Simulation summary

With r2SCAN, we obtain for Ta7V (R-3m) a volume of 17.5 Å³/atom.
With rev-vdW-DF2, we obtain for anatase titanium dioxide (#141) a volume of 11.5 Å³/atom. Measurements on it find a volume of 11.36 Å³/atom (diffraction).
With PBEsol, we obtain for α-magnesium hydride a volume of 10.0 Å³/atom. Measurements on it find a volume of 10.27 Å³/atom (diffraction).
With PBEsol, we obtain for Pd₅Ir₄ (#139) a volume of 14.6 Å³/atom.
Calculations on SnAlPd₆ (#38) with r2SCAN yield a volume of 15.3 Å³/atom.
Calculations on In₆P₄AsSb (#156) with r2SCAN yield a volume of 27.7 Å³/atom.
With r2SCAN, we obtain for Cs2LiRhF6 (P-3m1) (+2% uniaxial strain along [11-20]) a volume of 17.3 Å³/atom.
With PET-OMAD-S (machine-learned potential), we obtain for Ag10Te4SeS (C2) (at 1.5 GPa) a volume of 23.5 Å³/atom.
With rVV10, we obtain for C₆H₁₂AgN₂O₈ (#2) a volume of 9.2 Å³/atom.
With EAM (force field), we obtain for Au₂Pt₃Ti (#65) a volume of 16.1 Å³/atom.
With r2SCAN, we obtain for GaCo₂Fe (#225) (at 6 GPa) a volume of 11.1 Å³/atom. When GaCo2Fe (Fm-3m) at ambient pressure is measured, the volume is 11.80 Å³/atom (diffraction).
With PBEsol, we obtain for silver gallium sulfide (#38) a volume of 21.4 Å³/atom. Measurements on AgGaS2 (I-42d) find a volume of 21.15 Å³/atom (diffraction).
With SG4, we obtain for platinum(II,IV) oxide (#223) (-0.5% uniaxial strain along [001]) a volume of 12.4 Å³/atom.
Calculations on NiW₃MoSi₇ (#25) with optPBE-vdW yield a volume of 15.8 Å³/atom.
With r2SCAN, we obtain for ordered CdS₀.₇₅Se₀.₂₅ (#31) a volume of 26.3 Å³/atom.
With HSE06+D3, we obtain for C₉H₆FNO₃Te (#2) a volume of 11.2 Å³/atom.
With HSE06, we obtain for Cu₂SrGeS₄ (#154) (+3% uniaxial strain along [11-20]) a volume of 21.2 Å³/atom. In experiments on unstrained Cu2SrGeS4 (P32), the volume is 20.81 Å³/atom (diffraction).
With LAK, we obtain for Sc₄GeTe₃ (#221) (+2% biaxial strain in the (001) plane) a volume of 26.1 Å³/atom.
Calculations on WMgN₂ (#194) with AM05 yield a volume of 9.6 Å³/atom.
Calculations on ordered WReS₃.₅Se₀.₅ (#156) (at 2 GPa) with rev-vdW-DF2 yield a volume of 17.4 Å³/atom.
With r2SCAN, we obtain for Fe2MnPd (Fm-3m) (at 5 GPa) (remark: doubtful) a volume of 13.0 Å³/atom.
Calculations on tin monosulfide (#187) with MS-PBEl yield a volume of 24.7 Å³/atom. In experiments on SnS (Pnma), the volume is 24.31 Å³/atom (diffraction).
With PET-MAD-S 1.6+D3(BJ) (machine-learned potential), we obtain for C₅FeO₅ (#15) a volume of 15.0 Å³/atom. Measurements on it find a volume of 16.01 Å³/atom (diffraction).
Calculations on FeMn₄Ta₅ (#123) (at 16 GPa) with r2SCAN yield a volume of 13.4 Å³/atom.
Calculations on SnCaBaO₄ (#36) with SevenNet-0 (machine-learned potential) yield a volume of 15.7 Å³/atom.
With PBEsol, we obtain for NiCaSi₃ (#65) a volume of 16.4 Å³/atom.
Calculations on AlPd₂ (#12) with BEEF-vdW yield a volume of 15.1 Å³/atom.
Calculations on WSTe (#186) with r2SCAN+rVV10 yield a volume of 21.4 Å³/atom.
Calculations on ZnCo₄ (#87) (spins parallel) with PBEsol yield a volume of 10.8 Å³/atom.
Calculations on lithium hexafluoroplumbate (#150) with PET-MAD-S 1.6 (machine-learned potential) yield a volume of 11.9 Å³/atom.
With rev-vdW-DF2, we obtain for ReNb₂Te₆ (#12) a volume of 26.2 Å³/atom.
Calculations on SnSSe (#49) with r2SCAN+D3(BJ) yield a volume of 31.1 Å³/atom.